Simulation summary

According to HSE06@PBE, the (11-20) surface of GaAlN2 in P3m1 (9.4 Å film) has a calculated VBM–CBM gap of 3.62 eV.
At the PBEsol level, In substituting for Pb in tetragonal PbTiO3 in P4mm (1 in 6) shows a ΔE_sub of 1.08 eV.
According to PBE+D3(BJ), hexagonal VSSe in P6₃mc has an E_form of -0.85 eV per atom.
At the PBE level, monoclinic ordered In₀.₅Ga₀.₅As in C2 shows a lattice constant a of 13.32 Å, a lattice parameter b of 5.959 Å, a c-axis lattice parameter of 8.466 Å, a density ρ of 5.220 g/cm³, a mean nearest-neighbour (NN) spacing of 2.543 Å and a conventional unit-cell parameter β of 108.2 °.
According to MACE-MPA-0 (machine-learned potential), the (010) surface plane of orthorhombic NbTaCS in Imm2 (6.3 Å thin film) has a surface energy σ of 1.51 J m-2.
At the PBEsol level, tetragonal SrTiO3 in I4/mcm shows a volume of 11.8 Å^3/atom. In experiments on it, the volume is 11.84 Å³/atom (diffraction).
At the GFN1-xTB (tight binding) level, cubic ordered Si₀.₈₇₅Ge₀.₁₂₅ in P4̄3m shows a volume of 22.3 Å^3/atom.
At the r2SCAN level, a neutral Ru-site vacancy (site 1 of 3) in orthorhombic Ir₅Ru₃ in Amm2 (32-atom supercell) shows an average displacement of first-nearest-neighbor atoms away from the defect site of -0.020 Å and a largest displacement magnitude among host-lattice atoms of 0.032 Å.
According to PBEsol, a substitutional Pb impurity at the Al site (site 3 of 3) in rhombohedral ordered In₀.₅Al₁.₅O₃ in R3 (1 of 12 replaced) has a ΔE_sub of 8.11 eV.
At the PBE+D3 level, a 2D form of trigonal ordered In₀.₅Ga₀.₅S in P3̄m1 (1-layer) shows a calculated VBM–CBM gap of 1.98 eV.
At the PBE+D3 level, a neutral Te-site vacancy in cubic magnesium telluride in Fm3̄m (54-atom supercell) shows a calculated occupied-unoccupied gap of 0.000 eV.
According to LDA, a sheet of InS in C2/m (2 layers) has an ionization potential (IP) of 6.01 eV.
At the PBE level, the (100) surface plane of ThCr2Si2-type Pd₂LaAs₂ (6.5 Å thin film) shows a density of states N(E) averaged over approximately EF ± 0.2 eV of 0.508 states/eV per atom.
According to LAK, a neutral Se vacancy (site 2 of 2) in Zn3S2Se in P3m1 (36-atom cell, from the pure elements) (remark: doubtful: it includes the strain energy of another functional's geometry) has a ΔEf of 3.25 eV.
According to PBE, the (110) surface of Co in Fm-3m (12.4 Å film) has a density of states N(E) averaged over approximately EF ± 0.2 eV of 1.169 states/eV per atom, a degree of spin polarisation around EF of -76.45 % and a highest spin magnetic moment among all atomic sites of 1.841 μB.
According to rev-vdW-DF2, the (100) surface plane of monoclinic ZrHf₅N₆ in C2/m (20.3 Å thin film) (remark: doubtful: it includes the strain energy of another functional's geometry) has a surface energy σ of 1.90 J m-2.
At the MACE-MPA-0+D3(BJ) (machine-learned potential) level, a neutral O-site vacancy (next to 1 H) in monoclinic KH₂PO₃S in Cm (supercell size: 32 atoms, reference: pure elements) shows a ΔEf of 3.85 eV.
According to HSE06, the (111) surface of cubic BaF2 in Fm-3m (3.6 Å film) has a calculated VBM–CBM gap of 7.33 eV. As measured, bulk BaF2 (Fm-3m) has a band gap of 10.5 eV.
At the r2SCAN+D3(BJ) level, a neutral S-site vacancy (next to 3 Cd and 1 Zn) in trigonal ZnCd₂MgS₄ in P3m1 (32-atom supercell) shows a calculated width of the largest electronic gap close to EF of 1.866 eV and a calculated occupied-unoccupied gap of 1.866 eV.
According to AM05, the (100) surface plane of orthorhombic ordered Zr₀.₅Ti₀.₅Si in Pmn2₁ (3.7 Å thin film) (remark: doubtful: it includes the strain energy of another functional's geometry) has a surface energy σ of 2.19 J m-2.
According to HSE06, a substitutional Ge impurity at the Si site in tetragonal SnMg₂SiN₄ in I4̄ (1 of 4 replaced) has a calculated width of the largest electronic gap close to EF of 3.500 eV and a calculated occupied-unoccupied gap of 3.500 eV.
According to PET-OMat-S (machine-learned potential), a neutral N interstitial defect in rhombohedral nickel in R3̄m (+1.6% biaxial (111) strain, 27-atom supercell, elemental reference states) has a ΔEf of 0.36 eV.
According to HSE06@PBE, neutral antisite C on the Si sublattice (site 2 of 3) in rhombohedral ordered Sn₀.₄Si₀.₆C in R3m (30-atom supercell) (remark: doubtful) has a calculated width of the largest electronic gap close to EF of 1.518 eV.
According to PET-MAD-S 1.6 (machine-learned potential), a neutral Sn-site vacancy in cubic antiperovskite SnCa₃O (supercell size: 35 atoms, reference: pure elements) has a ΔEf of 4.04 eV.
At the r2SCAN level, the (100) surface plane of monoclinic WTiGe₂Si₂ in C2 (8.3 Å thin film) shows a calculated VBM–CBM gap of 0.00 eV.
According to LDA, monoclinic Mo₃WSeSTe₆ in Pm (remark: doubtful) has a CBM effective mass of 0.50 m₀.
At the HSE06@PBE level, trigonal MoWSSe₃ in P3m1 shows a calculated width of the largest electronic gap close to EF of 1.304 eV and a calculated occupied-unoccupied gap of 1.304 eV.
According to optB88-vdW, the (001) surface of KH in Fm-3m (16.8 Å film) has a surface energy σ of 0.25 J m-2.
At the PBEsol level, tetragonal Sm₂O₂Te in I4/mmm shows a volume of 19.8 Å^3/atom. In experiments on Sm2O2Te (I4/mmm), the volume is 20.23 Å³/atom (diffraction).
At the PBE level, the (110) surface plane of alpha-tungsten monoboride (4.4 Å thin film) shows a calculated VBM–CBM gap of 0.00 eV. Experimentally, bulk WB (I41/amd) has a band gap of 0 eV (a metal, no gap).
According to HSE06, a neutral F-site vacancy in rutile iron difluoride in P4₂/mnm (24-atom supercell) (remark: doubtful) has a calculated width of the largest electronic gap close to EF of 1.640 eV.
At the PBEsol level, a 2D form of Ga₂In₂Te₃Se shows an E_form of -0.32 eV per atom.